Lattice constant a: theory against experiment

C15 LaMg2 (Fd-3m)
- calculated, PBEsol: 8.683 Å
- calculated, PBE: 8.779 Å
- calculated, r²SCAN: 8.783 Å
- lab: 8.77 Å (Cu2Mg type (C15))
- lab: 8.801 Å (Cu2Mg type)
- lab: 8.73 Å (C15)

Sr2CuO2Br (R-3m)
- calculated, LDA: 3.958 Å
- calculated, PBEsol: 4.015 Å
- calculated, r²SCAN: 4.043 Å
- calculated, HSE06: 4.028 Å
- lab: 4.024 Å (diffraction)

cubic Rb2Te
- calculated, PBEsol: 8.438 Å
- calculated, PBE: 8.605 Å
- calculated, r²SCAN: 8.558 Å
- lab: 8.49 Å (powder)

AlB2-type CrB2
- calculated, PBEsol: 2.956 Å
- calculated, LDA: 2.952 Å
- calculated, revTPSS: 2.947 Å
- calculated, rVV10: 2.955 Å
- calculated, SCAN: 2.954 Å
- calculated, PBE0: 2.982 Å
- calculated, r²SCAN: 2.981 Å
- calculated, PBE: 2.956 Å
- lab: 2.972 Å (C32)
- lab: 2.969 Å (θ, AlB2 type)
- lab: 2.97 Å (hexagonal)